Simulation summary

DFT-PBEsol run on hexagonal MnCoGe (space group P6₃/mmc) finished: cell volume per atom = 11.7 Å^3/atom
MACE-MPA-0 (machine-learned potential) run on tetragonal Fe₃Ni₂ (space group P4/mmm) finished: cell volume per atom = 11.5 Å^3/atom
DFT-PBEsol run on monoclinic Sc₅GaN₆ (space group C2/m), (001) biaxial strain, ε = +1% finished: cell volume per atom = 11.1 Å^3/atom
rVV10 run on monoclinic C₆H₄Se₄ (space group P2₁/c) finished: cell volume per atom = 15.4 Å^3/atom
DFT-r2SCAN run on tetragonal AgSnBi (space group P4₂/mmc) finished: cell volume per atom = 27.4 Å^3/atom
DFT-HSE06 run on orthorhombic HgZn₄S₃Se₂ (space group Imm2), (100) biaxial strain, ε = +1.2% finished: cell volume per atom = 22.7 Å^3/atom
HSE12s run on hexagonal TiPdGe (space group P-62m) finished: cell volume per atom = 15.4 Å^3/atom; vs lab value: volume 15.52 Å³/atom (293 K, diffraction)
r²SCAN+D3(BJ) run on cubic helium (space group Im-3m), at a pressure of 2 GPa finished: cell volume per atom = 10.2 Å^3/atom
DFT-PBEsol run on orthorhombic Hf₃NiO (space group Cmcm) finished: cell volume per atom = 15.1 Å^3/atom
DFT-r2SCAN run on tetragonal Nb₅Mo₃ (space group P4/mmm), uniaxially strained by -0.8% along [001] finished: cell volume per atom = 16.9 Å^3/atom
DFT-r2SCAN run on tetragonal CaCuBi (space group P4/nmm) finished: cell volume per atom = 24.4 Å^3/atom
PET-OMat-S (machine-learned potential) run on rhombohedral BaSrPBr (space group R3m) finished: cell volume per atom = 35.4 Å^3/atom
DFT-PBEsol run on Zr3SnSi (space group Cmmm) finished: cell volume per atom = 20.1 Å^3/atom
r²SCAN+D3(BJ) run on C6H4BrNO (space group P21), at 8 GPa finished: cell volume per atom = 8.8 Å^3/atom; vs lab value: C6H4BrNO (P21) at ambient pressure: volume 11.84 Å³/atom (100 K, diffraction)
vdW-DF3-opt1 run on ZrHfSe2Te2 (space group P2/m), -1.5% uniaxial strain along [100] finished: cell volume per atom = 27.0 Å^3/atom
DFT-r2SCAN run on orthorhombic K₂MgI₄ (space group Cmmm) finished: cell volume per atom = 46.4 Å^3/atom
DFT-PBEsol run on rhombohedral CaYSe₂ (space group R-3m), (0001) biaxial strain, ε = +3% finished: cell volume per atom = 24.6 Å^3/atom
DFT-HSE06 run on rhombohedral Fe₆NO (space group R-3) finished: cell volume per atom = 11.5 Å^3/atom
DFT-PBEsol run on In3GaP3Sb (space group Cm), +1.5% uniaxial strain along [010] finished: cell volume per atom = 26.2 Å^3/atom
rMS-RPBEl run on tetragonal CaCuAs (space group I4₁md) finished: cell volume per atom = 20.7 Å^3/atom
rev-vdW-DF2 run on trigonal InSb₄Te₇ (space group P-3m1), (0001) biaxial strain, ε = +1.6% finished: cell volume per atom = 32.5 Å^3/atom
DFT-r2SCAN run on cubic TaW₂Al (space group Fm-3m) finished: cell volume per atom = 16.1 Å^3/atom
SevenNet-0 (machine-learned potential) run on trigonal KMgBiCl₆ (space group P312), at a pressure of 3 GPa finished: cell volume per atom = 27.3 Å^3/atom
DFT-r2SCAN run on monoclinic Mg₂Pd₅Ag₃Au₂ (space group Cm), at a pressure of 7.5 GPa finished: cell volume per atom = 15.3 Å^3/atom